Simulation summary

According to r2SCAN, Nb2FeAl3 [P4_332, cubic] has a largest site-resolved magnetic moment of 2.19 μB, a saturation magnetization of 0.00 T, an unsigned degree of spin polarisation at EF of 0.00 % and an energy advantage of parallel spin alignment over the best alternative arrangement of -18 meV per magnetic atom. According to r2SCAN, TcAl2 [I4/mmm, tetragonal] has a largest site-resolved magnetic moment of 0.51 μB, a saturation magnetization of 0.22 T, an unsigned degree of spin polarisation at EF of 50 % and an energy advantage of parallel spin alignment over the best alternative arrangement of 4 meV per magnetic atom. According to r2SCAN, Co3Si [Cmcm, orthorhombic] has a largest site-resolved magnetic moment of 1.93 μB, a saturation magnetization of 0.95 T, an unsigned degree of spin polarisation at EF of 3 % and an energy advantage of parallel spin alignment over the best alternative arrangement of 47 meV per magnetic atom. According to r2SCAN, Ag12Cu4TeBr15 [I-43m, cubic] has a largest site-resolved magnetic moment of 0.14 μB, a saturation magnetization of 0.01 T, an unsigned degree of spin polarisation at EF of 84 % and an energy advantage of parallel spin alignment over the best alternative arrangement of 6 meV per magnetic atom. According to r2SCAN, Co17Ag20GaGe3 [P-3, trigonal] (remark: the magnetic order is undecided) has a largest site-resolved magnetic moment of 1.91 μB, a saturation magnetization of 0.57 T, an unsigned degree of spin polarisation at EF of 45 % and an energy advantage of parallel spin alignment over the best alternative arrangement of 0.0 meV per magnetic atom. At the r2SCAN level, Fe2Pt [Cmmm] shows a largest site-resolved magnetic moment of 3.17 μB, a saturation magnetization of 1.86 T, an unsigned degree of spin polarisation at EF of 57 % and an energy advantage of parallel spin alignment over the best alternative arrangement of 98 meV per magnetic atom. According to r2SCAN, Mn2GeO6 [Pmma, orthorhombic] has a largest site-resolved magnetic moment of 2.42 μB, a saturation magnetization of 0.00 T and an energy advantage of parallel spin alignment over the best alternative arrangement of -49 meV per magnetic atom. At the PBEsol level, La2OsO5 [I4/m, tetragonal] shows a largest site-resolved magnetic moment of 0.29 μB, a saturation magnetization of 0.00 T and an energy advantage of parallel spin alignment over the best alternative arrangement of -7 meV per magnetic atom. At the r²SCAN+rVV10 level, CsNaUS3 [Cmcm, orthorhombic] shows a largest site-resolved magnetic moment of 1.93 μB, a saturation magnetization of 0.00 T and an energy advantage of parallel spin alignment over the best alternative arrangement of -5 meV per magnetic atom. According to r2SCAN, Fe4CoGeAs3 [Cm, monoclinic] (remark: the magnetic order is undecided) has a largest site-resolved magnetic moment of 2.82 μB, a saturation magnetization of 1.01 T and an unsigned degree of spin polarisation at EF of 14 %. At the r²SCAN+U level, CaCo3As8O16 [P-4n2] shows a largest site-resolved magnetic moment of 2.60 μB, a saturation magnetization of 0.00 T and an energy advantage of parallel spin alignment over the best alternative arrangement of -3 meV per magnetic atom. According to r2SCAN, Mo2Sn30Ge15Si15Bi2 [P1, triclinic] (remark: the magnetic order is undecided) has a largest site-resolved magnetic moment of 2.13 μB, a saturation magnetization of 0.00 T and an energy advantage of parallel spin alignment over the best alternative arrangement of -2 meV per magnetic atom. At the HSE06 level, Cu6PtO8 [P2/m] (remark: the magnetic order is undecided) shows a largest site-resolved magnetic moment of 0.71 μB, a saturation magnetization of 0.09 T and an energy advantage of parallel spin alignment over the best alternative arrangement of -26 meV per magnetic atom. At the HSE06 level, CuZnGeO4 [P4_122, tetragonal] shows a largest site-resolved magnetic moment of 0.76 μB, a saturation magnetization of 0.00 T and an energy advantage of parallel spin alignment over the best alternative arrangement of -7 meV per magnetic atom. At the r2SCAN level, Cr4ZrN5 [I4/m, tetragonal] shows a largest site-resolved magnetic moment of 2.38 μB, a saturation magnetization of 0.00 T, an unsigned degree of spin polarisation at EF of 0.00 % and an energy advantage of parallel spin alignment over the best alternative arrangement of -45 meV per magnetic atom. According to r2SCAN, Tb2MnSe4 [Pnma, orthorhombic] (remark: 4f moments left out) has a largest site-resolved magnetic moment of 4.24 μB, a saturation magnetization of 0.00 T and an energy advantage of parallel spin alignment over the best alternative arrangement of -8 meV per magnetic atom. According to r2SCAN, M-type GdTaO4 [C2/c, monoclinic] has a largest site-resolved magnetic moment of 6.87 μB, a saturation magnetization of 0.00 T and an energy advantage of parallel spin alignment over the best alternative arrangement of -1 meV per magnetic atom. Experiment gives it a saturation moment per atom of 1.147 μB (powder, saturating magnetisation at 2 K and 9 T). According to r²SCAN+U, LiMg7GeV15O32 [R3, rhombohedral] has a largest site-resolved magnetic moment of 1.51 μB, a saturation magnetization of 0.00 T and an energy advantage of parallel spin alignment over the best alternative arrangement of -20 meV per magnetic atom. At the r2SCAN level, NbCoAl [Pnma, orthorhombic] shows a largest site-resolved magnetic moment of 1.25 μB, a saturation magnetization of 0.00 T, an unsigned degree of spin polarisation at EF of 0.00 % and an energy advantage of parallel spin alignment over the best alternative arrangement of -34 meV per magnetic atom. At the r2SCAN level, Sc6Ni13Pt3Si7 [R3m] (remark: the magnetic order is undecided) shows a largest site-resolved magnetic moment of 0.07 μB, a saturation magnetization of 0.02 T, an unsigned degree of spin polarisation at EF of 6 % and an energy advantage of parallel spin alignment over the best alternative arrangement of 0.0 meV per magnetic atom. According to r2SCAN, Mn3Ir2Sb3 [Imm2, orthorhombic] has a largest site-resolved magnetic moment of 4.03 μB, a saturation magnetization of 0.81 T, an unsigned degree of spin polarisation at EF of 4 % and an energy advantage of parallel spin alignment over the best alternative arrangement of 10 meV per magnetic atom. At the r2SCAN level, C15 HfZn2 [Fd-3m] shows a largest site-resolved magnetic moment of 0.61 μB, a saturation magnetization of 0.25 T, an unsigned degree of spin polarisation at EF of 5 % and an energy advantage of parallel spin alignment over the best alternative arrangement of 39 meV per magnetic atom. At the r²SCAN+U level, Ni2O3 [C2/m, monoclinic] shows a largest site-resolved magnetic moment of 1.65 μB, a saturation magnetization of 0.00 T and an energy advantage of parallel spin alignment over the best alternative arrangement of -64 meV per magnetic atom. At the r2SCAN level, YScZr4V6N6 [Pmm2] shows a largest site-resolved magnetic moment of 1.13 μB, a saturation magnetization of 0.00 T and an unsigned degree of spin polarisation at EF of 0.00 %.